Pt4GeSi3 (Pm) (-0.5% uniaxial strain along [010]) was studied in WC, where its calculated band gap equals 0.0 eV.

Within HSE06@PBE, Sn2GeSiN4 (Pmc21) is found to have a calculated band gap of 1.0 eV.

Within HSE06@PBE, LiAuO (Fddd) (-0.75% uniaxial strain along [100]) is found to have a calculated band gap of 1.4 eV.

monoclinic zirconia (P21/c) (-1.5% biaxial strain in the (010) plane) was studied in HSE06@PBE, where its calculated band gap equals 5.7 eV. When unstrained ZrO2 (P21/c) is measured, the band gap is 5.5 eV.

Within GW (G0W0@PBE), GaAlO3 (R-3) (+3% biaxial strain in the (0001) plane) is found to have a calculated band gap of 5.5 eV. Experimentally, GaAlO3 (alloy, R-3c) has a band gap of 6.45 eV (film, XPS energy-loss onset).

Within PBE+D3, K2CuSb (Cmcm) (+2% biaxial strain in the (001) plane, other dimensions held) is found to have a calculated band gap of 1.1 eV.

Within PBEsol0, Sn3SrBa2O9 (P-3m1) is found to have a calculated band gap of 2.8 eV.

Within AM05+U, SrEuTi2O6 (I-42m) is found to have a calculated band gap of 0.3 eV.